Computed values

La8 N4 Se3 Te3 in Pm, No. 6 by MACE-MPA-0 (machine-learned potential) => volume per atom 27.3 Å³/atom
Cr3Si-type V3Pt by DFT-PBE => volume per atom 13.9 Å³/atom [experimental value: volume 13.95 Å³/atom (diffraction)]
Ba2 Ga1 O6 Sb1 in P4/mmm, No. 123 by DFT-r2SCAN => volume per atom 13.3 Å³/atom
Rh1 Ru9 in P-6m2, No. 187, biaxially strained by -2% in the (0001) plane by GFN1-xTB (tight binding) => volume per atom 13.7 Å³/atom
Cd1 S2 Zn1 in P3m1, No. 156, P3m1 atomic arrangement with 12% mixed pairs by DFT (LDA) => volume per atom 21.6 Å³/atom
tetragonal PbTiO3 in P4mm, No. 99 by revPBE => volume per atom 14.7 Å³/atom [experimental value: volume 12.66 Å³/atom (90 K, diffraction)]
S1 Se1 W1 in P-3m1, No. 164, -2.4% uniaxial strain parallel to [1-100] by PBE+D3(BJ) => volume per atom 18.3 Å³/atom
B1 Li1 Te2 in R3m, No. 160 by DFT-PBEsol => volume per atom 23.5 Å³/atom
O3 Sr1 Ti1 in R3m, No. 160, biaxially strained by +1.5% in the (11-20) plane by DFT-PBE => volume per atom 12.6 Å³/atom [experimental value: unstrained O3 Sr1 Ti1 (Pm-3m): volume 11.91 Å³/atom (diffraction)]
GaBAsSb in Pmm2 by DFT-r2SCAN => volume per atom 20.6 Å³/atom
CdHgZn2S4 in P3m1, +2.4% biaxial strain in the (0001) plane by DFT-PBEsol => volume per atom 22.7 Å³/atom
CuPt-ordered InAlP2 in R3m by PET-OMAD-S (machine-learned potential) => volume per atom 22.8 Å³/atom
tetragonal La2CoO4 in I4/mmm, No. 139 by DFT-PBE => volume per atom 13.4 Å³/atom [experimental value: La2CoO4 (Cmce): volume 13.50 Å³/atom (diffraction)]
half-Heusler ZrPdSn by DFT-PBE (remark: doubtful: the cell isn't fully relaxed) => volume per atom 21.7 Å³/atom [experimental value: volume 21.05 Å³/atom (diffraction)]
TaNbC2 in C2/m, +0.8% uniaxial strain along [001] by DFT-PBEsol => volume per atom 11.0 Å³/atom
In1 N4 Sc3 in R-3m, No. 166 by PET-OMat-S+D3(BJ) (machine-learned potential) => volume per atom 11.6 Å³/atom
Ge1 H1 in P42/mmc, No. 131 by PET-MAD-S 1.6 (machine-learned potential) (remark: doubtful: it relaxed to a cell whose proportions differ from the given one's by over 8%) => volume per atom 11.9 Å³/atom
N2 Ta1 V1 in P3m1, No. 156 by PET-MAD-S 1.6 (machine-learned potential) => volume per atom 11.6 Å³/atom
moncheite (PtTe2) by rev-vdW-DF2 => volume per atom 26.0 Å³/atom [experimental value: volume 24.43 Å³/atom (diffraction)]
Mg1 Se2 Zn1 in R-3m, No. 166 by PET-OMat-S (machine-learned potential) => volume per atom 20.2 Å³/atom
B4 C2 La3 Ni8 in Fmmm, No. 69 by DFT-PBE => volume per atom 12.1 Å³/atom
In1 Li1 Te2 in P3m1, No. 156, biaxially strained by +0.75% in the (0001) plane by DFT-PBEsol => volume per atom 32.3 Å³/atom
Nb1 S7 Se1 W3 in Pm, No. 6, -2% uniaxial strain parallel to [100] by GFN1-xTB (tight binding) => volume per atom 16.8 Å³/atom
Cd1 Mg2 Se5 Zn2 in R3m, No. 160 by DFT-PBEsol => volume per atom 25.1 Å³/atom
Ba2 Hf1 O6 Zr1 in P4/mmm, No. 123, -1.5% uniaxial strain parallel to [110] by DFT-PBEsol => volume per atom 14.3 Å³/atom
Ge2 Ru1 Si2 Zr1 in C2, No. 5 by MACE-MPA-0 (machine-learned potential) => volume per atom 15.7 Å³/atom
LiBGeO4 in I-4 by DFT-PBEsol => volume per atom 10.0 Å³/atom [experimental value: volume 9.99 Å³/atom (diffraction)]
rock salt CdSe by PBE+D3 => volume per atom 22.7 Å³/atom [experimental value: CdSe (P63mc): volume 28.05 Å³/atom (diffraction)]
Cu2 K1 Rb1 in Fm-3m, No. 225, at a pressure of 2 GPa by AM05 => volume per atom 27.7 Å³/atom
Mg2ZnO3 in P-3m1 by BLYP => volume per atom 11.9 Å³/atom
zinc blende AlP in F-43m, No. 216, biaxially strained by +2% in the (001) plane by PET-OMat-S (machine-learned potential) => volume per atom 21.3 Å³/atom
TiSi2O6 in C2 by PET-OMAD-S (machine-learned potential) => volume per atom 14.9 Å³/atom